{"compound": "AgAuInBSe4", "space_group": "I-4", "method": "r²SCAN", "density [g/cm³]": 6.657, "mean distance to the nearest neighbour [Å]": 2.289, "lattice constant a [Å]": 5.899, "lattice constant c [Å]": 10.70, "mean distance from Ag to its 4 nearest neighbours [Å]": 2.695, "mean distance from Au to its 4 nearest neighbours [Å]": 2.595}
{"compound": "LuY2Co9", "space_group": "R-3m, #166", "method": "r²SCAN", "density [g/cm³]": 8.449, "mean distance to the nearest neighbour [Å]": 2.494, "lattice constant a [Å]": 5.001, "lattice constant c [Å]": 24.04, "mean distance from Co to its 6 nearest neighbours [Å]": 2.448}
{"compound": "YLuHf4C3N3", "space_group": "P2/m, #10", "method": "r²SCAN", "density [g/cm³]": 11.44, "mean distance to the nearest neighbour [Å]": 2.296, "lattice constant a [Å]": 5.697, "lattice constant b [Å]": 3.299, "lattice constant c [Å]": 8.155, "β of the conventional cell [°]": 90.23}
{"compound": "B4As3P", "space_group": "P-43m", "method": "PBEsol", "density [g/cm³]": 4.744, "mean distance to the nearest neighbour [Å]": 2.013, "lattice constant a [Å]": 4.712, "mean distance from P to its 4 nearest neighbours [Å]": 1.985, "mean distance from As to its 4 nearest neighbours [Å]": 2.060}
{"compound": "FeAl5Cd", "space_group": "Ama2, #40", "method": "r²SCAN", "density [g/cm³]": 4.609, "mean distance to the nearest neighbour [Å]": 2.498, "lattice constant a [Å]": 8.667, "lattice constant b [Å]": 6.590, "lattice constant c [Å]": 7.650, "mean distance from Al to its 11 nearest neighbours [Å]": 2.793}
{"compound": "K4InGa3S8", "space_group": "P1", "method": "r²SCAN", "density [g/cm³]": 2.900, "mean distance to the nearest neighbour [Å]": 2.496, "lattice constant a [Å]": 6.409, "lattice constant b [Å]": 6.432, "lattice constant c [Å]": 10.24, "mean distance from In to its 4 nearest neighbours [Å]": 2.469}
{"compound": "CdGeO3 ilmenite", "space_group": "R-3", "method": "HSE06", "density [g/cm³]": 6.806, "mean distance to the nearest neighbour [Å]": 1.948, "lattice constant a [Å]": 5.112, "lattice constant c [Å]": 15.07, "mean distance from Ge to its 6 nearest neighbours [Å]": 1.909, "experimental value": "a = 5.099, c = 14.932 Å (structure refinement); CdGeO3 (diopside type, C2/c): density = 5.7 g/cm³ (direct density measurement)"}
{"compound": "NaCaTa2N4", "space_group": "P2/m, #10", "method": "r²SCAN", "density [g/cm³]": 8.386, "mean distance to the nearest neighbour [Å]": 2.210, "mean distance from Ca to its 6 nearest neighbours [Å]": 2.440, "mean distance from Na to its 6 nearest neighbours [Å]": 2.457}